Compound, Symmetry, Case, experiment, Functional, Remark, Volume per atom [A^3/atom]
lanthanum mercury sulfide (LaHgS₂), "Pmma, #51", -, -, r2SCAN+SOC, -, 25
RuRhAl2, Fm-3m, -, -, r²SCAN, -, 13
Pb3Zn2S5, R-3m, -, -, PET-OMAD-S (machine-learned potential), -, 21
Ba₄SrAu₂S₇O, "Cm, #8", +3% biaxial strain in the (100) plane, -, PET-MAD-S 1.6 (machine-learned potential), -, 27
Pb₂Sn₂S₃Se, "Cm, #8", -, -, PBEsol, -, 25
Ruddlesden–Popper Sr₃Ti₂O₇, -, +1.6% biaxial strain in the (001) plane, unstrained Sr3Ti2O7 (I4/mmm): volume 12.92 Å³/atom (diffraction), r²SCAN, -, 13
C15 TaV2, Fd-3m, +1.6% biaxial strain in the (111) plane, unstrained TaV2 (Fd-3m): volume 15.29 Å³/atom (diffraction), r²SCAN, -, 15
In2GaAlP4, Pm, -2% uniaxial strain along [010], -, HSE06, -, 23
intermetallic Ag₃InAl₆, "P3̄m1, #164", -, -, PBEsol, -, 17
Ca₂CO₄, "Pnma, #62", -, -, PBEsol, -, 12
magnesium cadmium zinc selenide (MgCdZn₂Se₄), "R3m, #160", -, -, r2SCAN+D3(BJ), -, 25
NiAs-type NbS, -, -3% biaxial strain in the (10-10) plane, unstrained NbS (P63/mmc): volume 15.42 Å³/atom (diffraction), HSE06, -, 15
Zn₃S₂Te, "I4̄m2, #119", -0.5% uniaxial strain along [001], -, PBEsol, -, 22
hcp Mg, "P6₃/mmc, #194", -1.2% uniaxial strain along [11-20], unstrained Mg (P63/mmc): volume 23.24 Å³/atom (diffraction), WC, -, 22
intermetallic ZnTaPt₂, "Pmm2, #25", -, -, PBEsol, -, 15
zirconium vanadium arsenide (ZrVAs₂), "P6₃mc, #186", -, -, PBEsol, not the ground state, 18